First-principles data

3R graphite (C) by rev-vdW-DF2 => Voigt–Reuss–Hill shear modulus 116.9 GPa, VRH-averaged elastic modulus E 281.6 GPa, elastic stiffness coefficient c11 1060 GPa, elastic stiffness coefficient c12 189.4 GPa, elastic stiffness coefficient c13 -3.91 GPa, elastic stiffness coefficient c33 40.52 GPa [experiment: C (diamond, Fd-3m): shear modulus 540 GPa (298 K, polycrystalline average), Young's modulus 1000 GPa]
PtBrCl (Cc), +1.5% biaxial strain parallel to (010) by HSE06@PBE => calculated Eg 1.98 eV
WOTe (P-6m2), on the lattice of WOSe by rev-vdW-DF2 => calculated Eg 0.00 eV
CdZnS2 (P3m1), +2.4% biaxial strain parallel to (0001) by PBEsol => calculated lowest direct bandgap 1.205 eV
In2GaAlO6 (R3) by MACE-MPA-0+D3(BJ) (machine-learned potential) => cell volume per atom 10.8 A^3/atom
TaAg (P4/nmm) by r²SCAN => lattice constant a 3.402 Å, c 6.122 Å, mass per unit volume 13.53 g/cm3, average nearest-neighbor distance 2.794 Å, minimum first-shell coordination distance d_min of Ta 2.788 Å, maximum distance from Ta to its first-shell neighbors 3.402 Å
GeSi5 (P3m1) by GFN1-xTB (tight binding) => cell volume per atom 22.3 A^3/atom
SiGe7 (P3m1), under uniaxial strain of -4.5% in the [0001] direction, other dimensions fixed by Tersoff (force field) => strain energy Es 25.07 meV per atom, uniaxial stress (tension positive) -8.241 GPa
Na2Ba6BiSbO12 (R-3) by PBE0@PBE => calculated Eg 4.64 eV
HfMoCN (P-6), pressure: 4 GPa by PW91 => cell volume per atom 11.9 A^3/atom
MnP2GeSe6, 2D form by PBE => net spin moment 0.50 Bohr magnetons per atom
Ga4Sb3P (P-43m), keeping the In4Sb3P lattice by r²SCAN => average nearest-neighbor distance 2.699 Å, mean Ga-site bond distance (CN = 4) 2.770 Å
TlAlPAs (P3m1) by r²SCAN => cell volume per atom 25.0 A^3/atom
spinel CuCr2S4 by r²SCAN => cell volume per atom 17.0 A^3/atom [experiment: volume 16.86 Å³/atom (diffraction)]
Ti3MoN2 (Imm2), under biaxial strain of -3% in the (100) plane, other dimensions fixed by MACE-MPA-0 (machine-learned potential) => strain energy Es 30.13 meV per atom, mean biaxial stress (tension positive) -14.18 GPa
Cd3BiNAs2 (P-6m2), pressure: 4.5 GPa by CHGNet 0.3.0 (machine-learned potential) => cell volume per atom 25.2 A^3/atom
Mg6LaAg (Amm2), pressure: 1.5 GPa by SevenNet-0 (machine-learned potential) => cell volume per atom 23.7 A^3/atom
Pb2HfTiO6 (R3m) by PBEsol => directionally averaged hole effective mass (harmonic mean) 0.477 m_e, relative energy E_rel (reference: P4/mmm structure) -12.44 meV per atom
InGa2Al5N8 (P-42m) by PBE0@PBE => calculated lowest direct bandgap 4.225 eV
Si2N2O (Cmc21) by r²SCAN => effective mass of electrons 0.44 m_e
B2NP (P-6m2) by PBE+D3(BJ) => lattice constant a 2.909 Å, c 6.629 Å, mass per unit volume 2.277 g/cm3, average nearest-neighbor distance 1.679 Å
TiAl3N4 (P-43m), pressure: 4 GPa by PBEsol => lattice constant a 4.407 Å, mass per unit volume 3.587 g/cm3, average nearest-neighbor distance 1.902 Å, mean Ti-site bond distance (CN = 4) 1.947 Å
RhCoAl2 (P4/mmm), +1.5% uniaxial strain along [100] by RPBE (remark: without LO-TO splitting) => highest phonon wavenumber at q = 0 (without LO–TO splitting) 368 cm⁻¹
HfTi2Se6, 2D form by PBEsol => average nearest-neighbor distance 2.559 Å, z_max − z_min of the atomic positions 3.112 Å, lattice constant a 6.157 Å, mean Ti-site bond distance (CN = 6) 2.550 Å
Si (C2/m), under uniaxial strain of +3.6% in the [100] direction, other dimensions fixed by PET-MAD-S 1.6 (machine-learned potential) (remark: without LO-TO splitting) => highest phonon wavenumber at q = 0 (without LO–TO splitting) 517 cm⁻¹ [experiment: unstrained Si (Fd-3m): highest zone-centre phonon 520 cm⁻¹ (Raman scattering)]
Ag2S (Fm-3m) by MACE-MPA-0 (machine-learned potential) => cell volume per atom 20.3 A^3/atom [experiment: Ag2S (P21/c): volume 18.93 Å³/atom (diffraction)]
Cs2LiGaH4F2 (C2/m), under uniaxial strain of +2% in the [001] direction, other dimensions fixed by PBEsol => effective mass of electrons 0.60 m_e
Sr2HfSnO6 (I4/m) by PBE => calculated Eg 3.86 eV
TaNbRu2 (P4/mmm), -1.5% biaxial strain in the (100) plane by PET-OMat-S (machine-learned potential) => strain energy Es 8.152 meV per atom, mean biaxial stress (tension positive) -5.309 GPa
AuMn (Pm-3m) by PBEsol (remark: not the ground state) => near-Fermi-level density of states (DOS, window half-width ≈ 0.2 eV) 0.630 states/eV per atom, mean Fermi velocity ⟨vF⟩ 6.031 10⁵ m/s, spin polarization P close to the Fermi level -50.65 %, max. atomic spin moment ms 3.807 μ_B [experiment: AuMn (CsCl type, tetragonally distorted at room temperature, P4/mmm): ordered moment 4.6 μB (for Mn, extrapolated to 0 K)]
α-MnSO4, -0.75% biaxial strain parallel to (100) by PBE => directionally averaged hole effective mass (harmonic mean) 1.263 m_e, max. atomic spin moment ms 4.542 μ_B, strain energy Es 0.633 meV per atom, mean biaxial stress (tension positive) -0.675 GPa [experiment: unstrained MnSO4 (orthorhombic, Cmcm): ordered moment 4.8 μB (for Mn, 4.2 K)]
zinc-blende PbSe by LDA => cell volume per atom 38.1 A^3/atom [experiment: PbSe (Fm-3m): volume 28.67 Å³/atom (298 K, diffraction)]